Calculated properties

Formula & Symmetry & System & Method & Remark & Result & experiment \\
\hline
TbNiGe(101) & Pnma, #62 & NM calculation & r²SCAN & - & work function Φ 3.0 eV & - \\
Ni8CrRh15O32 & Cm, #8 & - & r2SCAN+U & - & mean atomic volume 11 Å³/atom & - \\
La3N2 & R-3m, #166 & - & r²SCAN & - & net magnetic moment μ 0.0 μ_B/atom & - \\
MoNi3 & Pmmn, #59 & - & r²SCAN & 37% if the elements aren't told apart & percentage area of the main crystallographic form in the equilibrium habit 26 % & - \\
wulfenite (PbMoO4) & I41/a, #88 & - & HSE06 & - & computed Eg (direct) 4.12 eV; density ρ 6.70 g/cm^3; E_compound − E_competing phases -75 meV per atom & density 6.8 g/cm³ (wulfenite, given as specific gravity) \\
Sr3MgGeN4 & Pnna & - & the study of doping limits (r2SCAN, against HSE06's band edges) & - & E_CBM − E_pin for n-type doping 0.33 eV; p-type Fermi-level pinning energy above the valence-band maximum 0.84 eV & - \\
orthorhombic CuNb2O6 & - & - & r2SCAN+U & - & bulk modulus K 142 GPa & - \\
Cd5SeS4 & R3m, #160 & - & HSE06 & or more & HSE06 hole effective mass along the heaviest direction 50 m_0 & - \\
KMo3Te3 & P63/m & (10-10) surface & RPBE & relaxed again to a volume 13% larger than its try's & E_ads(N) from RPBE 1.48 eV & - \\
Hf4ZrN4(31-2) & C2/m, #12 & - & r²SCAN & on (31−2), next to Hf & r2SCAN H2* dissociation barrier 0.11 eV; ETS(H2 dissociation, r²SCAN) -0.14 eV; final-state energy for H2 dissociation onto adjacent sites (r2SCAN) -0.93 eV & - \\
LiGeSbSe3 & P21/c, #14 & - & r2SCAN+rVV10 & - & net magnetic moment μ 0.0 μ_B/atom & - \\
Ru3Pt & P-6m2, #187 & - & r²SCAN & - & net magnetic moment μ 0.0 μ_B/atom & - \\
LiRhAl2 & Fm-3m, #225 & - & r²SCAN & - & density ρ 5.06 g/cm^3; E_compound − E_competing phases -30 meV per atom; cohesive energy (E_coh) 4.29 eV per atom; N(EF) 0.35 per eV per atom & - \\
rhombohedral As2Te3 & - & - & HSE06 & - & computed band gap 0.4 eV & As2Te3 (monoclinic, C2/m): band gap 1.0 eV (0 K) \\
V2Rh5Ge & Pbam, #55 & - & r²SCAN & - & E_form -0.5 eV per atom & - \\
ZnGa2O4 & Imma, #74 & - & HSE06 & - & E_form -1.8 eV per atom & - \\
Ag3AsS4 & Pmn21, #31 & - & r²SCAN & - & computed band gap 0.8 eV & - \\
Li2AgGa2(01-15) & R-3m, #166 & - & r²SCAN & - & work function Φ 4.0 eV & - \\
Ca2Eu2In2N & I41/amd, #141 & - & r²SCAN & - & modulus of rigidity (G) 35 GPa; elastic modulus (E) 83 GPa & - \\
Ga2SnTe & I-42d & - & HSEsol & - & computed band gap 0.7 eV & - \\
Sr2BiFeSe5 & Pnma & - & r2SCAN+rVV10 & - & mean atomic volume 27 Å³/atom & - \\
SrIBr & Pnma & (001) surface & r2SCAN+rVV10 & - & surface energy γ 0.2 J/m2 & - \\
CdAlBiTe & R3m, #160 & - & HSE06 & - & computed Eg (direct) 0.65 eV & - \\
Li4OI2 & I4/mmm & - & r2SCAN+D4 & - & bulk modulus K 22 GPa & - \\
SmCdGa & P-62m, #189 & - & r²SCAN & - & mean atomic volume 23 Å³/atom & - \\
SiO2 & P6222 & - & HSE06 & - & computed Eg (direct) 7.70 eV & SiO2 (P42/mnm): optical gap 8.75 eV (single crystal, 290 K, optical absorption threshold) \\
Ti8AlC4 & I4/m & - & r²SCAN & - & E_form -0.7 eV per atom & - \\
α-SrSiO3(10-1) & C2/c, #15 & against: InP & r²SCAN & - & ionization potential (semilocal DFT) 7.20 eV; semilocal EA 1.87 eV & - \\
Hf2Ga3C4 & P63/mmc & - & r²SCAN & - & mean atomic volume 12 Å³/atom & - \\
AgInSeS(110) & I212121, #24 & - & r²SCAN & - & surface energy γ 0.4 J/m2 & - \\
InSe & R-3m, #166 & - & r2SCAN+rVV10 & - & E_form -0.7 eV per atom & InSe (phase not stated): formation enthalpy -118 kJ/mol (298.15 K) \\
Ti5VC5 & C2/m, #12 & - & PBEsol & - & net magnetic moment μ 0.0 μ_B/atom & - \\